First-principles data

DFT (PBE) predicts that lead zirconate (P4mm) has a mean atomic volume of 15.0 Å³/atom. Experiment gives PbZrO3 (Pbam) a volume of 14.27 Å³/atom (100 K, diffraction).

rev-vdW-DF2 predicts that PdPtRb₄F₁₂ (R-3m) (-2.4% (0001) biaxial strain) has a mean atomic volume of 17.0 Å³/atom.

DFT (r2SCAN) predicts that L12 Ir₃Pa (-1.2% (001) biaxial strain) has a mean atomic volume of 16.5 Å³/atom. When unstrained Ir3Pa (Pm-3m) is measured, the volume is 16.57 Å³/atom (diffraction).

DFT (PBEsol) predicts that NASICON-type Ti₄CaP₆O₂₄ (ε_[0001] = +2.25%, uniaxial) has a mean atomic volume of 13.0 Å³/atom.

DFT (PBEsol) predicts that hafnium oxide (Pca2₁) (-1% (001) biaxial strain) has a mean atomic volume of 10.7 Å³/atom. Measurements on unstrained HfO2 (P21/c) find a volume of 11.53 Å³/atom (diffraction).

DFT (LDA) predicts that Al₆Ti₅Rh (P4/mmm) has a mean atomic volume of 15.1 Å³/atom.

DFT (PBE) predicts that Sn₄KP₃O₁₂ (R3c) (+2.4% (0001) biaxial strain) (remark: doubtful: the cells may differ in a second way, such as a distortion that only some of them made, so their differences needn't come from the stated change) has a mean atomic volume of 19.1 Å³/atom. Measurements on unstrained Sn4KP3O12 (R3c) find a volume of 16.74 Å³/atom (293 K, diffraction).

PET-OMat-S (machine-learned potential) predicts that HfZr3O8 (I-42m) (+1.5% biaxial strain in the (110) plane) has a mean atomic volume of 11.7 Å³/atom.

DFT (PBE) gives ZrSi₃C₂Ge₂ (Cm) a mean atomic volume of 15.2 Å³/atom.

PET-OMat-S (machine-learned potential) gives AuZn3 (R-3m) a mean atomic volume of 16.0 Å³/atom. As measured, AuZn3 (Pm-3n) has a volume of 15.43 Å³/atom (diffraction).

GFN1-xTB (tight binding) predicts that SnGe5Si10 (P1) has a mean atomic volume of 23.2 Å³/atom.

PBE+D3(BJ) predicts that VAsCl (Amm2) (-3% biaxial strain in the (100) plane) has a mean atomic volume of 16.9 Å³/atom.

DFT (PBEsol) gives GeSb₂Se₄ (I-4m2) (at 1.5 GPa) a mean atomic volume of 24.8 Å³/atom.

GFN1-xTB (tight binding) predicts that GaIn₃N₄ (Pm) (ε_[010] = +1%, uniaxial) has a mean atomic volume of 16.2 Å³/atom.

PET-OMat-S (machine-learned potential) predicts that FeNi (Cm) (-2% (001) biaxial strain) has a mean atomic volume of 11.0 Å³/atom. Measurements on unstrained FeNi (P4/mmm) find a volume of 11.49 Å³/atom (diffraction).

DFT (LDA) predicts that potassium hexachloroniobate(V) (F-43m) (+1.6% (001) biaxial strain) has a mean atomic volume of 27.0 Å³/atom.

DFT (PBE) predicts that NiAs-type CuSn has a mean atomic volume of 19.3 Å³/atom. In the lab, CuSn (P63/mmc) shows a volume of 19.33 Å³/atom (diffraction).

PET-OMat-S (machine-learned potential) gives NiC3N4 (I-42m) (at 4 GPa) a mean atomic volume of 6.5 Å³/atom.

DFT (PBE) predicts that Sn₂PbBaO₆ (P4/mmm) (+0.8% (001) biaxial strain) has a mean atomic volume of 14.5 Å³/atom.

PBE+U gives MnNiV2O6 (P-1) a mean atomic volume of 10.2 Å³/atom.

PBE+D3(BJ) gives Al₂TeSe (Cm) a mean atomic volume of 27.7 Å³/atom.

vdW-DF-C09 predicts that InGaTe2 (I222) (-4.5% biaxial strain in the (001) plane) has a mean atomic volume of 28.2 Å³/atom.

MACE-MPA-0 (machine-learned potential) gives Sn₂CuCo (P-3m1) a mean atomic volume of 18.0 Å³/atom.

DFT (PBE) predicts that AlInTe₃ (P6₃/mmc) (at 6 GPa) has a mean atomic volume of 28.9 Å³/atom.

EAM (force field) gives Ni₃Co₃Cu₂ (P4mm) a mean atomic volume of 11.2 Å³/atom.

DFT (PBE) predicts that Li2AgAs (Cmcm) has a mean atomic volume of 18.0 Å³/atom.

SevenNet-0 (machine-learned potential) predicts that HfGe₂SiO₈ (P3) has a mean atomic volume of 20.1 Å³/atom.

EAM (force field) gives Co₅Fe (P-3m1) a mean atomic volume of 11.2 Å³/atom.

DFT (PBE) predicts that ZrTi3O8 (C222) has a mean atomic volume of 12.4 Å³/atom.

DFT (r2SCAN) predicts that TiHfCSi (R3m) (+3% (0001) biaxial strain) has a mean atomic volume of 14.8 Å³/atom.

MACE-MPA-0 (machine-learned potential) predicts that Co₂Rh (P-3m1) has a mean atomic volume of 12.4 Å³/atom.

revPBE+D3(BJ) gives fcc silver a mean atomic volume of 16.6 Å³/atom. In experiments on it, the volume is 17.05 Å³/atom (293 K, diffraction).